Calculated properties

We ran r2SCAN on NaAlPH [P63mc] (at 5 GPa) and found that its static dielectric constant is 8.3.
When YAlO<sub>3</sub> perovskite is calculated with PBEsol, the lowest optical phonon at the zone centre (negative if imaginary) is 128.1 cm⁻¹, the mean electronic relative permittivity is 4.157 and the long-wavelength refractive index (mean over directions) is 2.039. As measured, YAlO3 (Pnma) has an electronic permittivity of 3.7 (orthorhombic distorted perovskite (Pbnm), single crystal, along c, 300 K, spectroscopic ellipsometry) and a refractive index of 1.938 (at 589 nm).
When orthorhombic ordered Sn<sub>0.1</sub>Ge<sub>0.3</sub>Si<sub>0.6</sub> [Imm2] ((100) in-plane biaxial strain of +1.5%) is calculated with r2SCAN, the longest distance from Ge to its first shell of neighbours is 2.605 Å and the strain normal to the (100) plane is -0.630 %.
When hexagonal RbIBr<sub>2</sub> [P6<sub>3</sub>/mmc] is calculated with vdW-DF3-opt1, the volume is 51.1 Å³/atom.
We ran HSE06 on orthorhombic RbPS<sub>3</sub> [Immm] and found that its volume is 29.8 Å³/atom.
We ran r2SCAN on orthorhombic SnHf<sub>2</sub>SiO<sub>8</sub> [Cmmm] and found that its hole mass (harmonic mean over directions) is 1.834 m_e, its shear modulus (Hill average) is 124.0 GPa, its Young's modulus (Hill average) is 317.6 GPa, its Poisson's ratio (Hill average) is 0.281 and its longitudinal speed of sound in a polycrystal is 7.193 km/s.
We ran MS0 on hexagonal CaGa<sub>2</sub>Si<sub>2</sub> [P6<sub>3</sub>/mmc] and found that its calculated band gap is 0.00 eV.
When tetragonal WRh<sub>2</sub>Cu [I4/mmm] is calculated with PBEsol, the elastic Debye temperature is 406.7 K.
When orthorhombic Nb<sub>3</sub>Ru<sub>2</sub>Mo [Amm2] is calculated with PET-OMat-S (machine-learned potential), the formation energy is -0.03 eV/atom.
When tetragonal Ba<sub>4</sub>CaSc<sub>3</sub>Sb<sub>4</sub> [I-42m] is calculated with PET-OMat-S (machine-learned potential), the shear modulus (Hill average) is 16.10 GPa, the Young's modulus (Hill average) is 40.27 GPa, the highest zone-centre vibration of the computed cell is 213.6 cm⁻¹, the energy of mixing from BaCaSb and BaScSb in the P4/nmm structure is 25.56 meV/atom and the Poisson's ratio (Hill average) is 0.251.
We ran r2SCAN on monoclinic K<sub>2</sub>PbI<sub>4</sub> [C2/m] and found that its lowest optical phonon at the zone centre (negative if imaginary) is 35.54 cm⁻¹.
When monoclinic GaCl<sub>2</sub>I [C2/m] is calculated with r2SCAN+D3(BJ), the calculated band gap is 3.36 eV.